Calculated properties

DFT-PBEsol gives Sr$_{2}$Mg$_{2}$HfScPt$_{4}$ (space group C222, No. 21) an aggregate compressional wave velocity V$_{P}$ of 3.679 km s⁻¹, a S-wave velocity of the polycrystalline material of 1.762 km s⁻¹ and a Debye temperature from elastic constants of 210.7 K.
DFT-r2SCAN predicts that Li2HgSiS2Se2 (space group C2) has a D$_{calc}$ of 4.340 g/cm^3, a mean nearest-neighbour (NN) spacing of 2.300 Å, a lattice parameter a of 12.48 Å, a lattice parameter b of 5.637 Å, a unit-cell parameter c of 5.620 Å and a lattice angle β of the conventional cell of 115.9 degrees.
DFT-r2SCAN predicts that CoGe$_{2}$ (space group Cmce, No. 64) (-1.5% biaxial strain parallel to (100)) has a maximum distance from Co to its first-shell neighbors of 2.547 Å and an out-of-plane strain ε$_{⊥}$ for the (100) orientation of 1.099 %.
DFT-PBEsol predicts that SrSF (space group C2/m, No. 12) has a compression modulus of 52 GPa.
DFT (LDA) predicts that GaBiO4 (space group Cmmm) has a cell volume per atom of 11.6 Å3/atom.
PET-OMAD-S (machine-learned potential) gives La$_{6}$SbAs$_{3}$Se$_{2}$ (space group C2, No. 5) a lowest Γ-point phonon frequency excluding acoustic modes (imaginary reported as negative) of 61.69 cm⁻¹.
WC predicts that Pd$_{2}$Ga$_{3}$ (space group P$\bar{3}$m1, No. 164) has a cell volume per atom of 16.2 Å3/atom.
PET-MAD-S 1.6+D3(BJ) (machine-learned potential) predicts that NaZn2AlS4 (space group I-42m) has a cell volume per atom of 20.7 Å3/atom.
HISS predicts that NiCu5 (space group P2/m) has a cell volume per atom of 11.6 Å3/atom.
vdW-DF2 predicts that Pb$_{3}$Nb$_{2}$O$_{8}$ (space group R$\bar{3}$m, No. 166) has a directionally averaged hole effective mass (harmonic mean) of 1.012 m_e.
DFT-r2SCAN gives Sr$_{4}$SnTe$_{5}$ (space group I4/mmm, No. 139) a formation energy from the elements of -1.67 eV atom⁻¹.
DFT-PBEsol gives In$_{2}$S$_{2}$Te (space group I4$_{1}$md, No. 109) an isotropically averaged refractive index n(λ → ∞) of 2.470.
MS2 predicts that Nb$_{4}$C$_{2}$SiSn (space group P$\bar{6}$m2, No. 187) (at the lattice parameters of Hf$_{4}$C$_{2}$SiSn) has an electronic density of states near the Fermi level (within about 0.2 eV) of 0.527 states/eV per atom.
DFT-r2SCAN predicts that In$_{5}$P$_{2}$As$_{2}$Sb (space group Cm, No. 8) (+0.8% [100] uniaxial strain) has an E$_{strained}$ − E$_{unstrained}$ of 0.522 meV per atom and a uniaxial tensile stress (negative in compression) of 0.732 GPa.
DFT-PBEsol gives CsH2I (space group Pmmn) (+1.6% biaxial strain in the (001) plane) a computed E$_{g}$^dir of 4.377 eV.
DFT-PBEsol gives RbAlC$_{2}$O$_{6}$ (space group R$\bar{3}$, No. 148) a formation energy from the elements of -2.03 eV atom⁻¹.
DFT-HSE06 predicts that Sc$_{2}$GeSb (space group R$\bar{3}$m, No. 166) has a compression modulus of 75 GPa.
LDA (VWN) predicts that BaMgAg2Au (space group Imm2) has an electronic density of states near the Fermi level (within about 0.2 eV) of 0.432 states/eV per atom.
mBEEF predicts that BaIrNiCu (space group R3m, No. 160) (+0.8% biaxial strain parallel to (0001)) has an electronic density of states near the Fermi level (within about 0.2 eV) of 0.635 states/eV per atom, an E$_{strained}$ − E$_{unstrained}$ of 2.362 meV per atom and a mean in-plane stress (negative in compression) of 2.383 GPa.
DFT-r2SCAN predicts that HfZrSn$_{2}$O$_{8}$ (space group Immm, No. 71) has a cell volume per atom of 12.4 Å3/atom.
DFT-HSE06 predicts that Ge3SiO8 (space group Pmmm) has a computed E$_{g}$^dir of 4.415 eV.
r²SCAN+D3(BJ) predicts that ZrOHI (space group R-3m) (remark: without LO-TO splitting) has a highest Γ-point phonon frequency of 1250 cm⁻¹.
PET-MAD-S 1.6 (machine-learned potential) gives AlBN2 (space group P-4m2) (-0.75% biaxial strain in the (110) plane) a cell volume per atom of 8.0 Å3/atom.
DFT-r2SCAN gives CdHg3H4Br4 (space group P1) a formation energy from the elements of -0.43 eV atom⁻¹.
DFT-PBEsol predicts that HfTi$_{2}$Zn$_{3}$ (space group P$\bar{3}$m1, No. 164) has a cell volume per atom of 15.7 Å3/atom.
PET-OMat-S (machine-learned potential) predicts that HgZn2Se3 (space group C2) has a compression modulus of 42 GPa.
SevenNet-l3i5 (machine-learned potential) gives InAl$_{3}$Sb$_{4}$ (space group Pmm2, No. 25) a cell volume per atom of 31.7 Å3/atom.
SCAN predicts that ScP (space group P6$_{3}$/mmc, No. 194) has a cell volume per atom of 19.1 Å3/atom. As measured, ScP (Fm-3m) has a volume of 18.74 Å³/atom (diffraction).
SOGGA gives CdSiN2 (space group I-42d) (+2.4% biaxial strain in the (001) plane, other dimensions held) a static dielectric constant κ of 12.6.
DFT-PBEsol gives Cs$_{3}$RbAu$_{4}$ (space group Pm$\bar{3}$m, No. 221) a lowest Γ-point phonon frequency excluding acoustic modes (imaginary reported as negative) of 12.71 cm⁻¹, a mean high-frequency relative permittivity of 4.173, an isotropically averaged refractive index n(λ → ∞) of 2.043 and a double refraction (n$_{e}$ − n$_{o}$) of 0.000.
DFT-PBEsol gives Ni$_{2}$NbPO$_{7}$ (space group Cm, No. 8) (remark: not the ground state) a cell volume per atom of 11.6 Å3/atom.
DFT-PBEsol predicts that Mg3CdO4 (space group Imm2) has a directionally averaged hole effective mass (harmonic mean) of 1.987 m_e, a Voigt–Reuss–Hill shear modulus of 45.48 GPa, an E$_{VRH}$ of 121.7 GPa, a Hill-averaged Poisson ratio of 0.337 and an aggregate compressional wave velocity V$_{P}$ of 6.617 km s⁻¹.